DFT results

crystal; symmetry; system; experiment; functional; remark; result
K4ZnP2; R-3m; neutral P vacancy, under +1% of biaxial strain in the (0001) plane, 28-atom cell; -; PBEsol; -; "average displacement of first-nearest-neighbor atoms away from the defect site -0.384 Å; maximum host-atom displacement 0.384 Å"
Sr₂GaTaO₆; I4/m, #87; -; -; HSE03; -; calculated minimum vertical band gap 5.429 eV
Na₄MgTe₂BrCl; I4mm, #107; -; -; r2SCAN; doubtful: it includes the strain energy of another functional's geometry; formation energy -1.35 eV/atom
VReSi₄; C2/m, #12; -; -; PBEsol; -; formation energy -0.54 eV/atom
ordered GaTe₀.₇₅Se₀.₂₅; P3m1, #156; neutral missing Ga atom (site 2 of 4), supercell of 32 atoms; -; PBE+D3(BJ); doubtful; "total spin moment ms of the cell 0.298 μB; largest on-site spin moment 0.027 μB"
RuCoSi₂ (110) surface; P4/mmm, #123; film thickness 4.1 Å; -; PBE; -; workfunction 4.94 eV
CoNiSi₄; Imma, #74; neutral Co on the Ni site (site 1 of 2), 24-atom supercell, referenced to the pure elements; -; r2SCAN; doubtful: it includes the strain energy of another functional's geometry; energy of formation -0.01 eV
HgTe; F-43m; -; volume = 33.70 Å³/atom (diffraction); PBEsol; -; atomic volume 34.6 Å³ per atom
MoPt2-type VPt₂ (001) surface; -; film thickness 16.8 Å; -; PBEsol; -; density of states within about 0.2 eV of the Fermi energy 1.002 states/eV per atom
ordered Cs₀.₅K₀.₅Cl; P4/mmm, #123; -; -; PET-MAD-S 1.6 (machine-learned potential); -; atomic volume 37.9 Å³ per atom
ordered GaTe₀.₅Se₀.₅; P3m1, #156; nanosheet, 1L nanosheet; -; PET-OMat-S+D3(BJ) (machine-learned potential); -; cleavage energy 0.31 J m⁻²
Hg2SSe; P3m1; (11-20) surface, 8.5 Å film; -; PBEsol; -; E_vac − E_VBM 5.57 eV
cubic Cs₃AlF₆; Fm3̄m, #225; neutral missing Al atom, 40-atom supercell, referenced to the pure elements; -; PBE; doubtful: it includes the strain energy of another functional's geometry; energy of formation 15.67 eV
Pb₄S₂SeTe; R3m, #160; -; -; PBE; -; atomic volume 29.8 Å³ per atom
6H-SiC; P63mc; neutral H interstitial, 48-atom cell; undoped SiC (6H, P63mc): band gap = 3.0 eV (298 K); PBE; -; "calculated width of the largest electronic gap close to EF 1.624 eV; calculated gap between the highest occupied and lowest unoccupied levels 0.000 eV"
HfNbCN; P4/mmm; (110) surface, 6.7 Å film; -; PBE; -; surface energy 1.49 J m⁻²
W2Mo2STe7; Pm; sheet, 1 layer; -; PBE+D3(BJ); -; formation energy -0.19 eV/atom
Co₂NiSi₆ (100) surface; Immm, #71; film thickness 7.5 Å; -; LDA; doubtful: it includes the strain energy of another functional's geometry; surface energy 2.01 J m⁻²
SnGe₃Si₈; Cm, #8; -; -; HSE06; -; calculated Eg 0.73 eV
Nb2Mo2Se6TeS; P3m1; -; -; PBE+rVV10L; doubtful: it includes the strain energy of another functional's geometry; enthalpy of mixing ΔH_mix from the P3m1 end members NbMoSe₃Te and NbMoSe₃S 2.791 meV/atom
face-centered cubic Al (111) surface; -; film thickness 20.9 Å; work function = 4.25 eV (fcc, (111) face); PBE; -; workfunction 3.84 eV
PbSnSeTe (112̄0) surface; R3m, #160; film thickness 4.5 Å; -; LAK; -; E_vac − E_VBM 4.79 eV
BiGaTa2Se8; P2; sheet, 1 layer; -; PET-OMAD-S+D3(BJ) (machine-learned potential); -; formation energy -0.31 eV/atom
ε-Lu₂S₃; -; -; -; PBEsol; -; atomic volume 23.1 Å³ per atom